First-principles data

## CdHgSe2 (P3m1, #156), -1.5% uniaxial strain parallel to [1-100]
Stillinger-Weber (force field) results
elastic strain energy: 1.352 meV per atom
applied uniaxial stress (σ > 0 for tension): -1.022 GPa

## GeCO4 (F-43m, #216)
MACE-MPA-0 (machine-learned potential) results
volume per atom: 15.3 A^3/atom

## cubic SnP, -4.5% uniaxial strain parallel to [001]
vdW-DF2 results
volume per atom: 24.8 A^3/atom

## InAlO3 (R3c, #161)
DFT (r2SCAN) results
remark: doubtful: it includes the strain energy of another functional's geometry
enthalpy of formation: -2.56 eV/atom

## Hf2VC3 (I4/mmm, #139)
WC results
volume per atom: 11.3 A^3/atom

## B2 YZn (Pm-3m, #221), pressurized to 4 GPa
DFT (r2SCAN) results
volume per atom: 21.4 A^3/atom
lab value: YZn (Pm-3m) at ambient pressure: volume 22.90 Å³/atom (diffraction)

## Cs2PdC2 (P-3m1)
DFT-PBE results
Hill-averaged shear modulus G_H: 11.47 GPa
modulus of elasticity (Hill average): 30.31 GPa
elastic modulus C11: 29.71 GPa
elastic modulus C12: 15.57 GPa
elastic modulus C13: 8.82 GPa

## CoCu (Imma, #74)
PET-OMat-S (machine-learned potential) results
enthalpy of formation: 0.16 eV/atom

## Fe3Ni3AlSb (Amm2, #38), ε_biax = +1.5% in the (001) plane
DFT (r2SCAN) results
density of states N(E) averaged over approximately E_F ± 0.2 eV: 0.788 states/eV per atom
spin polarization ratio near the Fermi energy: -51.65 %
maximum site-projected spin moment: 2.638 μ_B

## Cd5Se3Te2 (Imm2, #44), under +1.12% shear between [100] and [001]
DFT-PBE results
elastic strain energy: 0.254 meV per atom
shear stress component: 0.227 GPa

## IrRuCl6, isolated sheet, uniaxial strain ε_xx = -1%, x ∥ shortest lattice vector
PW91 results
magnetic moment: 0.12 μB/atom

## Be3MnAu3Li (R3, #146)
PET-OMat-S (machine-learned potential) results
volume per atom: 13.4 A^3/atom

## Heusler Rh2CuSn (Fm-3m)
DFT-PBE results
density of states N(E) averaged over approximately E_F ± 0.2 eV: 0.414 states/eV per atom
average band velocity magnitude at E_F: 5.020 10⁵ m/s

## B1 HfN, pressurized to 4.5 GPa
DFT-PBE results
unit cell dimension a: 4.519 Å
ρ_calc: 13.86 g/cm³
⟨d_NN⟩: 2.259 Å
shortest N nearest-neighbour distance: 2.259 Å
d_max from N to its first coordination shell: 2.259 Å
relative change in volume ΔV/V_0: -1.617 %
lab value: HfN (B1 (NaCl), Fm-3m) at ambient pressure: a = 4.524 Å; HfN (Fm-3m) at ambient pressure: density 13.8 g/cm³

## BaGa2ZrO6 (P4/mmm, #123)
DFT-PBE results
remark: doubtful: it includes the strain energy of another functional's geometry
enthalpy of formation: -2.17 eV/atom

## GeSiO4 (P21, #4), ε_biax = -1.2% in the (100) plane
PBE+D3 results
conduction-band effective mass: 0.60 m₀

## FeCoPdAu (Pmmm, #47), under +4.5% shear between [001] and [100]
DFT-PBEsol results
⟨d_NN⟩: 2.607 Å
shortest Co nearest-neighbour distance: 2.607 Å
d_max from Co to its first coordination shell: 2.727 Å

## GdC2 (I4/mmm)
DFT-PBEsol results
remark: not the ground state
lowest zone-centre optic mode frequency (negative when imaginary): 313.2 cm^-1

## rock-salt SrS, pressurized to 6 GPa
PET-OMat-S (machine-learned potential) results
volume per atom: 25.2 A^3/atom
lab value: SrS (Fm-3m) at ambient pressure: volume 27.26 Å³/atom (diffraction)

## YScGa4N6 (Cm), -0.8% biaxial strain in the (100) plane
DFT (LDA) results
conduction-band effective mass: 0.59 m₀

## HfC (P63/mmc, #194)
revPBE results
volume per atom: 15.1 A^3/atom

## GeSi2N4 (R3m, #160), +1.5% uniaxial strain parallel to [0001]
DFT-PBE results
unit cell dimension a: 5.611 Å
c-axis lattice parameter: 14.05 Å
ρ_calc: 4.807 g/cm³
⟨d_NN⟩: 1.867 Å
shortest Si nearest-neighbour distance: 1.808 Å
d_max from Si to its first coordination shell: 1.947 Å

## Th2CeO6 (Immm, #71), +0.8% uniaxial strain parallel to [001]
DFT (r2SCAN) results
unit cell dimension a: 3.911 Å
length of lattice vector b: 5.542 Å
c-axis lattice parameter: 11.87 Å
ρ_calc: 9.041 g/cm³
⟨d_NN⟩: 2.390 Å
shortest Ce nearest-neighbour distance: 2.383 Å

## ZrFeBC (P4mm, #99)
MACE-MPA-0 (machine-learned potential) results
enthalpy of formation: -0.36 eV/atom